Computed values

Crystal & Space group & System & Functional & Average volume per atom [Å³/atom] & observed \\
\hline
CSi7 & Pmm2 & - & GFN1-xTB (tight binding) & 18.8 & - \\
Rh10SnPb & #12 & [100] axis strained uniaxially by +1% & PBEsol & 14.7 & - \\
Ta2Nb3 & #69 & - & TM & 17.9 & - \\
MgYAuGa & F-43m & +1% uniaxial strain along [110] & HSE06 & 20.6 & - \\
MgCdAt4 & #88 & - & r²SCAN+D4 & 44.2 & - \\
LiCdIrH6 & #216 & - & HSE06 & 8.7 & - \\
BeHgZn2S4 & #160 & [1-100] axis strained uniaxially by -0.75% & PET-OMAD-S+D3(BJ) (machine-learned potential) & 18.6 & - \\
AuSn2 & #225 & - & LDA & 24.2 & AuSn2 (Pbca): volume = 23.72 Å³/atom (diffraction) \\
MgBeZn4Se2Te4 & #8 & - & HSE06 & 26.3 & - \\
Sn4SSe2Te & R3m & - & PET-MAD-S 1.6 (machine-learned potential) & 28.4 & - \\
HfGaSb & P4/nmm & - & PET-OMat-S (machine-learned potential) & 21.6 & - \\
half-Heusler NbCoGe & - & - & r2SCAN & 15.2 & - \\
cubic InN & - & - & LDA & 15.0 & InN (P63mc): volume = 15.39 Å³/atom (diffraction) \\
Cd3ZnS2Te2 & #156 & at 3 gigapascals & optB88-vdW+U & 27.3 & - \\
HfFe5 & #216 & - & HSE06 & 13.9 & - \\
CsKCd2Cl4Br2 & #139 & - & PET-OMat-S (machine-learned potential) & 31.5 & - \\
Pb2SnS3 & #71 & +1% biaxial strain parallel to (010) & AM05 & 26.2 & - \\
LaFClI & #160 & +1.5% biaxial strain parallel to (0001) & rVV10 & 28.2 & - \\
BaLu2O3 & #164 & - & HSE06 & 15.7 & - \\
InGaSb2 & #115 & superlattice, 3/3 stacking & PET-OMAD-S+D3(BJ) (machine-learned potential) & 30.3 & - \\
BeGePAs & #24 & - & r2SCAN & 18.6 & - \\
ZrV2GaN & #63 & - & HSE06 & 13.3 & - \\
W4CuAgAl6 & #12 & - & HSE06 & 15.0 & - \\
L12 TiPd3 & #221 & [111] axis strained uniaxially by -1.5% & HSE06 & 14.6 & unstrained TiPd3 (Pm-3m): volume = 13.94 Å³/atom (diffraction) \\
KGaSi & #194 & - & r2SCAN & 27.0 & - \\
Rb3Bi3Te2SSe3 & #8 & - & PET-OMat-S (machine-learned potential) & 34.8 & - \\
Ba5N2S2 & #12 & - & mBEEF & 30.2 & - \\
Co4PtAl5 & #123 & - & HSE12s+SOC & 11.6 & - \\
Sn2Ge3C5Si2 & #1 & - & PBEsol & 14.5 & - \\
YBiO2F2 & P-4m2 & - & PBEsol & 13.9 & - \\
Al5P3Sb2 & R3m & - & LDA & 23.1 & - \\
GaInS2 & #160 & - & LDA & 19.3 & - \\